DFT results

PtGe (space group Imm2), lattice fixed to that of SnGe by SCAN+rVV10 -> electronic DOS in a window of about ±0.4 eV centered on the Fermi energy 0.518 states/eV per atom
L21 MnCo2Al by TPSS -> volume per atom 11 Å³ per atom
CaMgC2N4 (space group P2/m) by revTPSS (remark: doubtful: it includes the strain energy of another functional's geometry) -> MgCN2–CaCN2 mixing energy (R-3m endmembers as reference) 27.39 meV per atom
ThSi2-type YSi2 (space group I41/amd) by optB88-vdW (remark: without LO-TO splitting) -> ω_max(Γ) 402 cm⁻¹
Y2SnN (space group R-3m) by SevenNet-l3i5 (machine-learned potential) -> lowest ω_opt(Γ) (< 0 if imaginary) 89.98 cm⁻¹
BiAlTe3 (space group P21/m) by DFT (PBEsol) -> ΔHf -0.3 eV per atom
wurtzite AlSb by PBEsol+D3 -> volume per atom 29 Å³ per atom; vs experiment: AlSb (F-43m): volume = 28.86 Å³/atom (diffraction)
Bi4Te4I3Cl (space group Cm) by DFT (LDA) -> ΔHf -0.5 eV per atom
SrAgNiZn (space group R3m) by DFT (PBEsol) -> B0 57 GPa
InGa3P2As2 (space group P3m1), 4 GPa by DFT (LDA) -> calculated E_gap 0.7 eV
LaCo2Ga2B (space group P4/mmm), under +3.38% shear between [100] and [001] by PET-OMat-S (machine-learned potential) (remark: without LO-TO splitting) -> ω_max(Γ) 528 cm⁻¹
Hf2ZrPt (space group P4/mmm) by DFT (PBEsol) -> electronic DOS in a window of about ±0.2 eV centered on the Fermi energy 0.805 states/eV per atom, mean Fermi velocity ⟨vF⟩ 3.527 10⁵ m/s, shear modulus (VRH average) 60.28 GPa, Young's modulus E in the Hill approximation 157.8 GPa, elastic stiffness coefficient c11 224.1 GPa, elastic stiffness coefficient c12 105.5 GPa
CaMg5Se6 (space group C2/m), +1% biaxial strain in the (100) plane, other dimensions held by TASK -> calculated direct gap Eg,dir 4.695 eV
Y2RuAl (space group P4/mmm) by MACE-MPA-0 (machine-learned potential) -> volume per atom 22 Å³ per atom
Y2Ge2O7 (space group C2/m) by evGW0@r2SCAN -> calculated E_gap 6.8 eV
InAlSe2 (space group C2/c) by PET-MAD-S 1.6 (machine-learned potential) -> volume per atom 27 Å³ per atom